Computed values

r2SCAN+rVV10 predicts that rhombohedral HfSTe (space group R-3m) (at 2 GPa) has a lattice constant a of 3.754 Å, a c-axis length of 37.26 Å, a density ρ of 7.410 g/cm3, an average nearest-neighbor distance of 2.639 Å, a shortest Hf–X distance (X in the first shell) of 2.524 Å and a maximum distance from Hf to its first-shell neighbors of 2.524 Å.
HSE gives tetragonal Cs<sub>2</sub>HfClBr<sub>5</sub> (space group I4mm) a calculated E<sub>gap</sub> of 4.49 eV.
revPBE0 predicts that orthorhombic SrLaAgS<sub>2</sub>Se (space group Cmcm) has a calculated E<sub>g</sub>^dir of 3.483 eV.
GGA-PBEsol gives CaGeC2O6 (space group R-3) (on the lattice of CaSnC2O6) a 50th-percentile optical transition energy of 7.000 eV.
GGA-PBEsol predicts that trigonal Zr<sub>2</sub>Au<sub>4</sub>Mg<sub>3</sub> (space group P-3m1) has a density of states N(E) averaged over approximately E<sub>F</sub> ± 0.2 eV of 0.490 states/eV per atom.
r²SCAN gives Ga7N2P2Sb3 (space group R3m) a V/N of 21.1 Å³ per atom.
GGA-PBEsol predicts that Mn2Ni5Si (space group Pbam) has an enthalpy of formation of -0.26 eV per atom.
EAM (force field) predicts that Co2PtCu2 (space group R-3m) (remark: without LO-TO splitting) has a highest-frequency Γ mode without LO–TO splitting of 273 cm⁻¹.
r2SCAN+SOC gives rhombohedral Hf<sub>3</sub>TiS<sub>8</sub> (space group R-3m) an average electron effective mass of 0.55 m0.
GGA-PBEsol gives hexagonal CaGaPb (space group P6<sub>3</sub>/mmc) an enthalpy of formation of -0.45 eV per atom.
MACE-MPA-0 (machine-learned potential) predicts that tetragonal Ti<sub>7</sub>Cr (space group I4/mmm) has a V/N of 16.2 Å³ per atom.
LDA gives hexagonal KCdCO<sub>3</sub>F (space group P-6m2) a calculated E<sub>g</sub>^dir of 1.730 eV. Measurements on it find an optical gap of 5.46 eV (powder, UV-vis diffuse reflectance).
LDA predicts that hexagonal Mg<sub>2</sub>ZnBN<sub>3</sub> (space group P6<sub>3</sub>/mmc) ((0001)-plane biaxial strain: -1.5%) has an average electron effective mass of 0.25 m0.
HSE predicts that tetragonal LaSb<sub>2</sub>O<sub>4</sub>Cl (space group P4/mmm) has an average electron effective mass of 0.30 m0.
rev-vdW-DF2 predicts that trigonal TiNbSnS<sub>6</sub> (space group P-31c) (remark: doubtful: the average over energy may be far from the value at the Fermi level itself, and can even change the other way) has a density of states N(E) averaged over approximately E<sub>F</sub> ± 0.4 eV of 0.276 states/eV per atom.
r2SCAN+SOC predicts that orthorhombic TaNb (space group Pmm2) has a V/N of 18.0 Å³ per atom.
vdW-DF2 gives orthorhombic carbon tetrafluoride (space group Fdd2) a V/N of 12.9 Å³ per atom. In experiments on CF4 (C2/c), the volume is 13.28 Å³/atom (diffraction).
r²SCAN predicts that Pd2NiSi4 (space group C2/m) (-1.6% uniaxial strain along [100]) has a lattice constant a of 6.327 Å, a cell parameter along the b axis of 3.747 Å, a c-axis length of 8.961 Å, a density ρ of 6.184 g/cm3, an average nearest-neighbor distance of 2.390 Å and a shortest Si–X distance (X in the first shell) of 2.322 Å.
CHGNet 0.3.0 (machine-learned potential) predicts that tetragonal Sc<sub>6</sub>Ru<sub>4</sub>FeCo (space group P4/mmm) (uniaxially strained by +3% along [100]) has a strain energy of 2.360 meV atom⁻¹ and a uniaxial stress σ (positive in tension) of 1.564 GPa.
rVV10 gives monoclinic C<sub>10</sub>H<sub>10</sub>Cl<sub>6</sub>IN<sub>2</sub>P (space group C2/m) (remark: without LO-TO splitting) a highest-frequency Γ mode without LO–TO splitting of 3137 cm⁻¹.
HSE12 gives trigonal U<sub>2</sub>SbN<sub>2</sub> (space group P-3m1) a V/N of 19.0 Å³ per atom. In experiments on U2SbN2 (I4/mmm), the volume is 18.67 Å³/atom (diffraction).
r²SCAN predicts that trigonal W<sub>3</sub>ReMn<sub>8</sub> (space group P3m1) has a density of states N(E) averaged over approximately E<sub>F</sub> ± 0.4 eV of 1.104 states/eV per atom.
mTASK gives FeSi2 (space group Cmce) (-2% biaxial strain in the (010) plane) a harmonic mean of the directional hole effective masses of 0.289 m0. In the lab, unstrained FeSi2 (Cmce) shows a hole mass of 0.9 m_e (multi-band fit to Udono's measured conductivity).
PET-OMat-S (machine-learned potential) gives Ni4Co4Si3Ge (space group Pm) an enthalpy of formation of -0.42 eV per atom.
r²SCAN gives LaP (space group Pm-3m) a density of states N(E) averaged over approximately E<sub>F</sub> ± 0.2 eV of 0.264 states/eV per atom.
PBEsol+DMFT predicts that Fe4IrGa5 (space group P4/mmm) has a largest local d moment surviving at long times in the paramagnet of 0.722 μ_B, a highest instantaneous on-site magnetic moment of the d electrons of 1.821 μ_B and a quasiparticle mass enhancement of 1.770.
HSE06+D3 predicts that FeNb2S6 (space group Cm) (-1.6% uniaxial strain along [010]) has a calculated E<sub>gap</sub> of 1.78 eV.
GGA-PBEsol predicts that Ag5Cu3 (space group Amm2) (-1.6% uniaxial strain along [010]) has a V/N of 14.6 Å³ per atom.
r²SCAN gives rhombohedral In<sub>3</sub>O (space group R-3c) a density ρ of 7.330 g/cm3, an average nearest-neighbor distance of 2.480 Å, a lattice constant a of 6.184 Å, a c-axis length of 14.79 Å and a mean distance between the indium site and the 2 closest atoms of 2.480 Å.
GGA-PBEsol predicts that rhombohedral Li<sub>3</sub>MoO<sub>3</sub>H<sub>3</sub> (space group R3) has an enthalpy of formation of -1.25 eV per atom.
rev-vdW-DF2 predicts that monoclinic InGaSe<sub>2</sub>Te (space group Cm) has a density of states N(E) averaged over approximately E<sub>F</sub> ± 0.2 eV of 0.155 states/eV per atom.
r²SCAN gives orthorhombic Ni<sub>2</sub>Pd<sub>4</sub>Ge<sub>3</sub> (space group Amm2) ((001)-plane biaxial strain: +2%) a density of states N(E) averaged over approximately E<sub>F</sub> ± 0.2 eV of 0.299 states/eV per atom.